First-principles data

According to CAM-B3LYP, BeAg2TiSe4 (space group I-4) (at 3 GPa) has a calculated band gap E_g of 4.75 eV.
According to HLE16, orthorhombic ordered Mg₀.₅Cd₀.₂₅Zn₀.₂₅Te (space group Amm2) has a conduction-band effective mass of 0.22 m0.
According to MACE-MPA-0 (machine-learned potential), rhombohedral Ga₇As₄Sb₃ (space group R3m) has an elastic stiffness c44 of 23.03 GPa, a Poisson's ratio ν_H in the Hill approximation of 0.279, a H_V (empirical estimate) of 3.932 GPa, a v_L (polycrystal) of 4.041 km s⁻¹, a transverse wave speed c_T in a polycrystalline solid of 2.239 km s⁻¹ and a Debye temperature (elastic) of 249.6 K.
According to PET-MAD-S 1.6 (machine-learned potential), Sc5Ir (space group C2/m) has a lowest q = 0 optical phonon frequency ν_opt (minus sign if imaginary) of 95.47 1/cm.
At the DFT (r2SCAN) level, triclinic ordered Cs₁.₅Rb₀.₅PdTe₀.₅Se₁.₅ (space group P1) shows a density ρ of 5.253 g/cm^3, a mean nearest-neighbor separation of 2.962 Å, a cell parameter a of 6.959 Å, a b-axis length of 6.998 Å, a c-axis length of 7.812 Å and an average distance from Se to its 2 nearest neighbors of 2.529 Å.
At the MACE-MPA-0 (machine-learned potential) level, rhombohedral ordered In₀.₂Ga₀.₈P₀.₄As₀.₆ (space group R3m) (+2.4% (0001) biaxial strain, out-of-plane dimension fixed) shows a strain energy per atom of 12.90 meV atom⁻¹ and a mean in-plane stress (negative in compression) of 3.415 GPa.
At the hybrid DFT (HSE06) level, LaMn2AlGaC (space group P4mm) shows a net magnetization of 1.01 μB/atom.
At the DFT (r2SCAN) level, monoclinic CuSn₂GaO₄ (copper tin gallium oxide) (space group C2/m) (under uniaxial strain of +1% in the [001] direction) shows a lowest q = 0 optical phonon frequency ν_opt (minus sign if imaginary) of 81.30 1/cm.
According to PBEsol+SOC, C15 NdPt₂ has a calculated band gap E_g of 0.00 eV.
At the LDA (VWN) level, hexagonal Ti₂InC (titanium indium carbide) (space group P6₃/mmc) (under uniaxial strain of -1.5% in the [0001] direction) shows a density of states within about 0.2 eV of the Fermi energy of 0.318 states/eV per atom.
At the DFT (PBEsol) level, tetragonal Y₂NBi (space group P4/nmm) shows an enthalpy of formation of -1.38 eV/atom.
At the DFT (r2SCAN) level, L12 TiPt₃ (space group Pm-3m) (under uniaxial strain of +1% in the [111] direction) shows a cell parameter a of 3.927 Å, a density ρ of 17.36 g/cm^3, a mean nearest-neighbor separation of 2.765 Å, a smallest first-neighbour distance of titanium of 2.765 Å, a maximum first-shell bond length around titanium of 2.789 Å and a mean ε_trans of -0.251 %. In experiments on unstrained TiPt3 (L1_2, Pm-3m), a = 3.89 Å.
According to r²SCAN+D3(BJ), TiWS2Se2 (space group P-3m1) (at 6 GPa) has a calculated band gap E_g of 0.00 eV.
At the HSEsol level, orthorhombic Cu₂GeS₃ (space group Imm2) (under uniaxial strain of -2.25% in the [010] direction) (remark: doubtful) shows a calculated E_g (direct) of 0.769 eV. In the lab, unstrained Cu2GeS3 (Cc) shows a band gap of 1.59 eV (exciton photoluminescence).
At the DFT (r2SCAN) level, tetragonal SnGe₄C (space group I-4m2) ((001)-plane biaxial strain: +1.5%) shows a cell parameter a of 3.904 Å, a c-axis length of 16.54 Å, a density ρ of 5.551 g/cm^3, a mean nearest-neighbor separation of 2.339 Å, a smallest first-neighbour distance of carbon of 2.208 Å and a maximum first-shell bond length around carbon of 2.208 Å.
According to PET-OMat-S (machine-learned potential), D022 VAl3 (space group I4/mmm) (+2.25% shear strain between [100] and [001]) has a strain energy per atom of 2.203 meV atom⁻¹ and a shear stress component of 2.136 GPa.